DFT results

AsBInSb (R3m, No. 160) by PBE => lowest zone-center optical phonon frequency (negative if imaginary) 51.94 cm^-1
BiCa<sub>2</sub>PSr (P4/mmm, No. 123) by LDA (remark: without LO-TO splitting) => highest phonon wavenumber at q = 0 (without LO–TO splitting) 306 cm^-1
α-Zr (P63/mmc) by EAM (force field) => average volume per atom 23.2 Å3/atom [measured: volume 23.28 Å³/atom (diffraction)]
In<sub>2</sub>Pt (Fm-3m, No. 225) by PET-MAD-S 1.6 (machine-learned potential) => bulk elastic modulus 88 GPa
Mo<sub>5</sub>N<sub>8</sub>Ti<sub>3</sub> (Pmm2, No. 25), uniaxial [001] strain of +3%, laterally clamped by r2SCAN => electronic density of states near the Fermi level (within about 0.4 eV) 0.327 states/eV per atom, ΔE vs. the undeformed cell 14.86 meV per atom, uniaxial stress σ (positive in tension) 15.88 GPa
CdCl2-type NiCl2 (R-3m), -2% biaxial strain in the (0001) plane by rev-vdW-DF2 => largest local magnetic moment (spin contribution) 1.414 Bohr magnetons, ΔE vs. the undeformed cell 6.767 meV per atom, average in-plane normal stress (+ tensile, − compressive) -2.575 GPa [measured: unstrained NiCl2 (R-3m): ordered moment 2.11 μB (for Ni)]
Tl2Ga2SeTe3 (Pma2) by PBE => heat of formation -0.41 eV atom⁻¹
ordered Sc<sub>0.5</sub>Al<sub>0.5</sub>N (R-3m, No. 166) by r2SCAN => energy relative to the Cm ordering -29.29 meV per atom
BeSe<sub>2</sub>Zn (P3m1, No. 156), [0001]–[11-20] shear strain: +1.5% by PBE => static relative permittivity 9.1
AlGaO<sub>3</sub> (R3c, No. 161), [0001] axis strained uniaxially by -3% by revPBE+D3 => lowest zone-center optical phonon frequency (negative if imaginary) 177.0 cm^-1
tetragonal HfO<sub>2</sub>, -1.2% (001) biaxial strain by MACE-MPA-0 (machine-learned potential) => average volume per atom 11.0 Å3/atom [measured: unstrained HfO2 (P21/c): volume 11.53 Å³/atom (diffraction)]
ordered YSc<sub>0.5</sub>In<sub>0.5</sub>N<sub>2</sub> (P2/m, No. 10), -1% (010) biaxial strain by PBEsol (remark: doubtful) => static relative permittivity 59.4
Heusler Ni2MnSn (Fm-3m) by PBE => average volume per atom 13.9 Å3/atom [measured: volume 13.91 Å³/atom (diffraction)]
Cu<sub>4</sub>Ga<sub>3</sub>O<sub>8</sub>Sc (P-3m1, No. 164) by SevenNet-l3i5 (machine-learned potential) => lowest zone-center optical phonon frequency (negative if imaginary) 30.71 cm^-1
ordered In<sub>0.5</sub>Ga<sub>0.5</sub>P<sub>0.5</sub>Sb<sub>0.5</sub> (Pm, No. 6), (001) biaxial strain, ε<sub>∥</sub> = +1.5%, ε<sub>⊥</sub> = 0 by LDA => electronic density of states near the Fermi level (within about 0.2 eV) 0.089 states/eV per atom
ordered ScIn<sub>0.5</sub>Ga<sub>0.5</sub>O<sub>3</sub> (R3, No. 146), +1.5% (0001) biaxial strain by SCAN (remark: doubtful) => hole conductivity effective mass (directional harmonic mean) 2.647 m_e
BiCoS<sub>3</sub> (P4mm, No. 99), [001] axis strained uniaxially by -1% by PBEsol => a-axis lattice constant 4.080 Å, ρ 6.240 g/cm3, average nearest-neighbour interatomic distance 2.296 Å, shortest Bi–neighbor distance in the first coordination shell 2.805 Å, distance from Bi to its farthest first-shell neighbor 3.042 Å, avg. transverse strain ε<sub>T</sub> 0.485 %
PtCuAl2 (P-3m1) by EAM (force field) (remark: without LO-TO splitting) => highest phonon wavenumber at q = 0 (without LO–TO splitting) 265 cm^-1
Mn3Co3GaGe (P4mm), +1% uniaxial strain along [001] by PBEsol => avg. transverse strain ε<sub>T</sub> -0.419 %
ClKO<sub>3</sub> (R3m, No. 160), using the KO<sub>3</sub>Br cell parameters by GW (G0W0@PBE) => computed energy gap 8.38 eV [measured: unstrained ClKO3 (P21/m): band gap 8.0 eV (reflection and photoemission yield spectra)]
Co<sub>8</sub>NSi (P-42m, No. 111) by PET-OMat-S (machine-learned potential) => average volume per atom 11.8 Å3/atom
ZrTi2N3 (Immm) by PBEsol+SOC => density of states at the Fermi level 0.421 states/eV per atom
F<sub>4</sub>RbY (R-3m, No. 166) by PBEsol => lowest zone-center optical phonon frequency (negative if imaginary) 70.57 cm^-1
W2MoO9 (Cmmm), +1.5% shear strain between [100] and [010] by MACE-MPA-0 (machine-learned potential) => ΔE vs. the undeformed cell 2.391 meV per atom, τ 3.558 GPa